Computed values

monoclinic InSb₇(PO₄)₈ [Cm, #8] | rev-vdW-DF2 | density: 4.41 g/cm³ | energy above competing phases: 19 meV/atom
Ti2GeO6 [Ibam], (100) surface | r2SCAN+rVV10 | surface energy: 0.71 J/m²
Tb2Pd3Al9 [Cmcm] | r2SCAN | density: 6.16 g/cm³ | energy above competing phases: 10 meV/atom | states at Fermi level: 0.47 per eV per atom
hcp Hf [P63/mmc], dilute Mn solute | PBEsol | heat of solution of Mn on Hf's site: 0.90 eV | heat of solution of Mn on Hf's site at saturation: 1.26 eV | change of volume by one atom of Mn on Hf's site: -8.2 Å³
2H-tin disulfide (0001) surface | band alignment in G0W0 (on r2SCAN's bands) | ionisation energy by G0W0: 7.50 eV | electron affinity by G0W0 at the most stable face: 5.20 eV [experiment: SnS2 (P-3m1): ionisation energy = 6.44 eV (single crystal, 300 K, slight surface contamination, possible band bending, XPS), electron affinity = 4.24 eV]
tetragonal ThFeAsN [P4/nmm, #129], fluorine interstitial defect | r2SCAN | binding energy of one added F atom: 2.33 eV | volume that one added F atom takes up: 18.5 Å³ | change of the cell's net moment with one F atom added: 1 μB
brannerite-type thorium titanate | r2SCAN+rVV10 | net moment: 0.00 μB per atom
hexagonal AuScO₂ [P6₃/mmc, #194] | HSE06 | calculated band gap: 2.97 eV
rhombohedral ScHf₄N₅ (101̄7) surface [R3̄m, #166] | r2SCAN | work function: 2.63 eV
monoclinic CaLaMgTaO₆ (001) surface [P2₁, #4], against: GaAs | r2SCAN+rVV10 (remark: from the mean of two faces 0.7 eV apart; about 1.1 eV more on a face of like energy) | semilocal ionisation energy: 5.84 eV | semilocal electron affinity: 1.03 eV
monoclinic ScTa₅C₅ [Cm, #8] | r2SCAN | density: 12.53 g/cm³ | energy above competing phases: -20 meV/atom | cohesive energy: 8.24 eV/atom | states at Fermi level: 0.15 per eV per atom
monoclinic Ti₃Pd₇ [C2/m, #12] | r2SCAN | density: 9.89 g/cm³ | energy above competing phases: 27 meV/atom | cohesive energy: 4.90 eV/atom | states at Fermi level: 0.56 per eV per atom
Ba5Ga6O14 [Cmc21] | r2SCAN | volume: 16.2 Å³ per atom
rhombohedral RbNdS₂ [R3̄m, #166] | r2SCAN | volume: 29.6 Å³ per atom [experiment: volume = 29.06 Å³/atom (293 K, diffraction)]
monoclinic SnIrSe [P2₁/c, #14], elements: metals | r2SCAN+rVV10 | energy of the cheapest swap of two unlike atoms: 4.40 eV
tetragonal ScHfSn [P4/nmm, #129] | r2SCAN | elongation of the equilibrium shape: 1 | flatness of the equilibrium shape: 1.734 | share of the equilibrium shape on its main form of face: 41 % | mean surface energy of the equilibrium shape: 1.19 J/m² | formation energy of a 5 nm particle: -0.317 eV per atom | sphericity of the equilibrium shape: 0.86
hexagonal Ca₂Rh₁₂Sn₇ [P6̄, #174] | r2SCAN | energy of formation: -0.47 eV per atom
tetragonal Ti₂Si (112) surface [I4/mcm, #140] | LDA | work function: 3.96 eV
tetragonal Fe₄Pd₅ [I4/mmm, #139] | r2SCAN | energy of formation: -0.09 eV per atom
orthorhombic BiScS₃ [Pnma, #62], against: InP | G0W0 from r2SCAN | calculated band gap by G0W0: 2.37 eV
monoclinic ZnMo₂O₇ [P2₁, #4], silver-for-zinc substitution | r2SCAN, against HSE06's band edges | defect's donor level, below the conduction-band bottom: 3.34 eV | defect's acceptor level, above the valence-band top: 2.55 eV | defect's deepest level, from the nearer band edge: 2.30 eV
rhombohedral BiSb₃Te₆ [R3̄m, #166], sodium interstitial defect | the study of a defect (r2SCAN+rVV10, against HSE06's band edges) | defect's formation energy in mid-gap, under the growth that favours it: 0.78 eV | interstitial's formation energy in mid-gap, from its element: -0.98 eV
Fe6CoAl [P4/mmm], (001) surface | RPBE | adsorption energy of O by RPBE: -0.77 eV
Cu3AlSe4 [I-42m], elements: metals | r2SCAN | energy of the cheapest swap of two unlike atoms: 0.05 eV